At the r2SCAN+rVV10 level, NH4In4I5 in Cmm2 shows a theoretical E_gap of 1.7 eV. According to r²SCAN, orthorhombic potassium auride in Cmcm has a mass density of 6.08 g/cm^3 and a cohesive energy of 2.47 eV/atom. At the r²SCAN level, cubic Lu2Y2C3 in I213 shows a shear modulus of 32 GPa and an elastic modulus (E) of 86 GPa. According to r²SCAN, tetragonal indium disilicate in P41212 has a mass density of 5.36 g/cm^3 and a cohesive energy of 5.55 eV/atom. Experiment gives In2Si2O7 (C2/m) a density of 5112 kg/m³. According to r2SCAN+U, orthorhombic Cu3O2 in Cmmm (temperature: 300) has a r2SCAN+U BTE 4ph share of heat-carrying phonon scattering at T = 300 K of 17.5 %, a mean free path at which the normalized cumulative κph reaches 0.5 at 300 K in r²SCAN+U BTE calculations of 19.3 nm and an enhancement of lattice thermal conductivity by isotopic purification at 300 K (r2SCAN+U) of 1.6 %. At the r2SCAN+rVV10 level, trigonal Te3Se in P3121 shows a mean atomic volume of 33 Å^3/atom. According to r2SCAN+D4, LaAsS in Pnma has an E_form of -1.9 eV/atom. At the r2SCANh level, orthorhombic CsCdAlP2 in Cccm shows an E_form of -0.6 eV/atom. According to r2SCAN+rVV10, perovskite barium zirconium sulfide has a net magnetization of 0.0 μB per atom. At the r²SCAN level, tetragonal ordered In0.5Al0.5N in P-4m2 shows a net magnetization of 0.0 μB per atom. At the HSE06+D3 level, tetragonal copper aluminum ditelluride in I-42d (remark: without LO-TO splitting) shows a maximum zone-center phonon frequency (no LO-TO splitting) of 343 cm⁻¹. At the strained cells' stresses (r2SCAN+rVV10) level, tetragonal Ag2MgSiTe4 in I-4 (temperature: 600, bands: hse06, carriers: electrons, doping: 19) shows a longitudinal modulus M passed to AMSET of 64 GPa. According to r²SCAN, monoclinic lead tellurite in P21/c has a mean atomic volume of 19 Å^3/atom. Experiment gives PbTeO3 (C2/c) a volume of 17.79 Å³/atom (diffraction). At the MPB, on r2SCAN with the gap of HSE06 level, BiB3O6 in Pna21 shows a shortest wavelength with anomalous dispersion in a waveguide of 601 nm. At the Boltzmann equation in PET-MAD, on a structure that the potential relaxed and DFT didn't level, cubic magnesium nitride in Ia-3 (temperature: 300) shows a mean lattice thermal conductivity κL at 300 K (BTE, machine learning potential) of 14.12 W m-1 K-1, a largest principal value of the lattice thermal conductivity tensor at 300 K (machine learning interatomic potential, phonon BTE) of 14.12 W m-1 K-1, a smallest principal value of the MLIP-based BTE lattice thermal conductivity tensor at 300 K of 14.12 W m-1 K-1, a max-to-min anisotropy ratio of the phonon thermal conductivity at 300 K from BTE calculations with a machine-learned force field of 1.00, a MLIP-BTE average κ_lat at 300 K with no isotope scattering of 14.43 W m-1 K-1 and an average phonon linewidth as a percentage of frequency at 300 K from a BTE calculation with a machine learning potential (MLP) of 1.15 %. According to GGA-PBEsol, TiSnF6 in C2 has a shear modulus of 11 GPa and an elastic modulus (E) of 27 GPa.